Calculated properties

When Ga6PAs5 in #21 is calculated with PET-OMAD-S (machine-learned potential), the Debye temperature from elastic wave velocities is 319.6 K.
When Cu4Sb in #87 is calculated with DFT-HSE06, the formation energy from the elements is 0.01 eV/atom.
We ran RS-DDH on RbI2 in C2/m and found that its theoretical smallest valence-to-conduction band gap at the same k-point is 3.061 eV.
We ran DFT-PBEsol on NaMgRhH6 in #216 and found that its cell volume per atom is 8.6 Å³/atom.
We ran DD-r²SCANH on CdO2 in Pa-3 (on the lattice of MgO2) and found that its theoretical energy gap is 4.80 eV.
We ran DFT-PBEsol on CsCl-type NiMn (uniaxial strain ε = +4.5% along [111]) and found that its total magnetic moment per atom is 2.16 Bohr magnetons per atom.
When PtRhAl2 in #225 is calculated with MS2, the theoretical energy gap is 0.00 eV.
We ran DFT-r2SCAN on MgHfPd2 in #225 ((111) biaxial strain, ε = +1%) (remark: without LO-TO splitting) and found that its highest-frequency Γ mode without LO–TO splitting is 268 cm⁻¹.
We ran DFT-PBEsol on BeHg3Te4 in P-4m2 and found that its B0 is 46 GPa.
We ran DFT-PBEsol on BaPtZn2Ge in #107 (remark: without LO-TO splitting) and found that its highest-frequency Γ mode without LO–TO splitting is 188 cm⁻¹.
When Ti3NbSi2 in #65 is calculated with SevenNet-l3i5 (machine-learned potential), the B0 is 137 GPa.
We ran DFT-r2SCAN on LaPdGaAl in #160 and found that its formation energy from the elements is -0.77 eV/atom.
We ran PET-OMat-S (machine-learned potential) on D022 NbAl3 in #139 (uniaxial strain ε = -0.5% along [100]) (remark: without LO-TO splitting) and found that its highest-frequency Γ mode without LO–TO splitting is 352 cm⁻¹.
When Nb2GaC MAX phase in P63/mmc is calculated with HISS, the average DOS within approximately ±0.2 eV of the Fermi level is 0.325 states/eV per atom.
When BaSrMo2O8 in #6 ((100) biaxial strain, ε = -1.6%) is calculated with DFT-PBEsol (remark: without LO-TO splitting), the highest-frequency Γ mode without LO–TO splitting is 913 cm⁻¹. As measured, unstrained BaSrMo2O8 (alloy, I41/a) has a highest zone-centre phonon of 892 cm⁻¹ (FT-Raman).
We ran SCAN on ZnAc2O4 in #139 (remark: doubtful: it includes the strain energy of another functional's geometry) and found that its formation energy from the elements is -3.07 eV/atom.